Formula	Symmetry	System	Method	Remark	Result	observed
zinc-blende aluminium arsenide	-	Pb incorporated on the Al sublattice, substitution level 1/27	r²SCAN+rVV10	doubtful	substitution energy E_sub 2.3 eV	-
tetragonal Mg2HgZn2Se5	I-4m2	I incorporated on the Se sublattice (next to 4 Mg), substitution level 1/25	r²SCAN+D4	doubtful: it includes the strain energy of another functional's geometry	substitution energy E_sub 1.7 eV	-
tetragonal Ca2Rh4AlSi3	P-4m2	neutral missing Si atom (5-fold site), supercell of 40 atoms	MVS	-	N(E) within ~0.4 eV of EF 0.405 states/eV per atom	-
rhombohedral Y8As4PSe3	R-3m	neutral missing Se atom, supercell of 32 atoms	HSE06	-	N(E) within ~0.4 eV of EF 0.276 states/eV per atom	-
monoclinic Y6Sb5Se	C2/m	neutral missing Y atom (site 2 of 2), supercell of 36 atoms	LDA	-	N(E) within ~0.4 eV of EF 0.218 states/eV per atom	-
triclinic CdSnGePAs	P1	-	BLYP	-	N(E) within ~0.4 eV of EF 0.106 states/eV per atom	-
In2Se	C2/m	-	PBEsol	-	N(E) within ~0.4 eV of EF 0.204 states/eV per atom	-
rock-salt SrS	Fm-3m	(110) surface, 10.6 Å film	TASK	-	E_vac − E_CBM 0.5 eV	-
post-perovskite MgGeO3	Cmcm	In substituting for Ge, 8.33% In	PBEsol	-	total spin magnetic moment of the cell 0.967 μB; maximum local spin moment 0.074 μB	-
tetragonal Sc4SiGeO10	I-4m2	-	r²SCAN	-	cell volume per atom 13 A^3/atom	-
tetragonal ordered Hf0.5Zr0.5Pt	P4mm	-	LDA	-	N(E) within ~0.4 eV of EF 0.867 states/eV per atom	-
BaPd2SnSb	P21/m	(010) surface, 4.7 Å film	r²SCAN+SOC	-	workfunction 3.6 eV	-
orthorhombic MgCuSb	Pnma	Bi incorporated on the Sb sublattice, substitution level 1/16	SCAN+rVV10	-	N(E) within ~0.4 eV of EF 0.138 states/eV per atom	-
tetragonal Y5Ir4In	P4/mmm	(110) face, d_slab = 7.1 Å	r²SCAN	doubtful	N(E) within ~0.2 eV of EF 0.491 states/eV per atom	-
tetragonal TaN (tantalum(III) nitride)	I4_1md	(110) face, d_slab = 5.1 Å	HSE06	-	ionization potential (IP) 3.3 eV	-
triclinic niobium trisulphide	-	-	HSE06+D3(BJ)	-	calculated largest eigenvalue gap in the neighborhood of the Fermi level 1.085 eV; calculated energy gap between occupied and unoccupied states 1.085 eV	band gap = 1.0 eV (photoconduction edge)
CaTiF6	Fm-3m	(001) surface, 12.3 Å film	r²SCAN	-	surface formation energy 0.3 J/m^2	-
cubic MgLaCuZn	F-43m	neutral missing Mg atom, supercell of 32 atoms	r²SCAN	-	N(E) within ~0.4 eV of EF 0.511 states/eV per atom	-
Ca5ZnIn4	P4/mmm	(110) surface, 5.3 Å film	LDA	doubtful: it includes the strain energy of another functional's geometry	surface formation energy 0.9 J/m^2	-
tetragonal VNi2Zn	P4/mmm	neutral missing Ni atom, 32-atom supercell, referenced to the pure elements	r²SCAN	-	defect formation energy 2.0 eV	-
Hf2TiZrO8	I-4	neutral Ti vacancy, 48-atom cell, from the pure elements	r²SCAN	-	defect formation energy 15.6 eV	-
fcc Ir	Fm-3m	Re substituting for Ir, 6.25% Re	SCAN	-	N(E) within ~0.4 eV of EF 0.790 states/eV per atom	-
Rh8Sn	I4/mmm	(110) surface, 11.5 Å film	PBEsol	-	surface formation energy 2.7 J/m^2	-
monoclinic CrPS4 (chromium phosphorus tetrasulfide)	C2/m	Ge incorporated on the P sublattice, substitution level 1/6	r²SCAN	-	total spin magnetic moment of the cell 17 μB; maximum local spin moment 2.835 μB	-